Computed values

cubic PbZrO3 (space group No. 221) by r2SCAN => volume 14 Å³ per atom; vs expt.: PbZrO3 (Pbam): volume 14.27 Å³/atom (100 K, diffraction)
LiAlBr4 (space group P-4m2) by PBE+D3(BJ) => volume 25 Å³ per atom
monoclinic ordered Sn0.5Si0.5O2 (space group No. 12) by MACE-MPA-0 (machine-learned potential) => volume 21 Å³ per atom
tetragonal ordered Sn0.25Ge0.625Si0.125 (space group No. 121), biaxial ε∥ = -1%, (001) plane by PBEsol => volume 25 Å³ per atom
monoclinic ordered RbKSe1.5S1.5 (space group No. 8) by PW91 => volume 32 Å³ per atom
Ca2ZrHfO6 (space group Fm-3m) by r2SCAN => volume 14 Å³ per atom
rhombohedral Y2Sc2AlN5 (space group No. 160) by PBEsol => volume 12 Å³ per atom
trigonal B2NP (space group No. 156), -1% [1-100] uniaxial strain by GFN1-xTB (tight binding) => volume 9 Å³ per atom
orthorhombic ordered GeS0.5Se0.5 (space group No. 59) by PBEsol => volume 20 Å³ per atom
CuAu-I ordered GaInAs2 (space group P-4m2), +0.5% biaxial strain in the (001) plane by PBEsol => volume 26 Å³ per atom
tetragonal FeCo2NiSi8 (space group No. 123), at p = 4 GPa by PET-MAD-S 1.6 (machine-learned potential) => volume 12 Å³ per atom
orthorhombic Sn2SbNbO6 (space group No. 38) by MACE-MPA-0 (machine-learned potential) => volume 17 Å³ per atom
AuSbSSe (space group R3m), at 3 GPa by SevenNet-0 (machine-learned potential) => volume 26 Å³ per atom
tetragonal SrBaRhO4 (space group No. 107) by PBEsol => volume 14 Å³ per atom
monoclinic AlB3N4 (space group No. 12), at p = 2 GPa by PBE+D3(BJ) => volume 9 Å³ per atom
monoclinic ordered Ge0.5Si1.5C3 (space group No. 8) by PBE => volume 10 Å³ per atom
tetragonal MgLa2O4 (space group No. 139), biaxial ε∥ = -0.8%, (001) plane by LAK => volume 14 Å³ per atom
trigonal CoCuAl3 (space group No. 156), biaxial ε∥ = -2%, (11-20) plane by PBEsol => volume 13 Å³ per atom
rhombohedral Hg2Cd5S6Te (space group No. 160) by PBE+D3 => volume 27 Å³ per atom
rhombohedral Y4Se3 (space group No. 166) by PBEsol => volume 25 Å³ per atom
trigonal CaBe2CS (space group No. 156) by revPBE => volume 13 Å³ per atom
tetragonal LuNi2B2C (space group No. 139), +1.5% [110] uniaxial strain by MACE-MPA-0 (machine-learned potential) => volume 11 Å³ per atom
As2SeTe2 (space group C2/m) by PET-OMat-S+D3(BJ) (machine-learned potential) => volume 26 Å³ per atom
orthorhombic HfTaV2Si4 (space group No. 47) by PBE => volume 15 Å³ per atom
monoclinic In4Ga2PAs5 (space group No. 5) by PBE+D3(BJ) => volume 26 Å³ per atom
rhombohedral Fe2CoMn (space group No. 160) by PET-OMat-S (machine-learned potential) => volume 10 Å³ per atom
fcc Cu by LDA => volume 11 Å³ per atom; vs expt.: volume 11.81 Å³/atom (diffraction)
cubic antiperovskite Sr3PbO by MACE-MPA-0 (machine-learned potential) => volume 28 Å³ per atom; vs expt.: volume 27.32 Å³/atom (diffraction)
cubic Nb6BiSb (space group No. 200) by PET-MAD-S 1.6 (machine-learned potential) => volume 19 Å³ per atom
KRbBi2F8 (space group P2/m) by SevenNet-0+D3(BJ) (machine-learned potential) => volume 18 Å³ per atom
CdHg2Te3 (space group C2) by PET-OMAD-S+D3(BJ) (machine-learned potential) => volume 28 Å³ per atom
tetragonal CoSbO4 (space group No. 119) by PBEsol => volume 12 Å³ per atom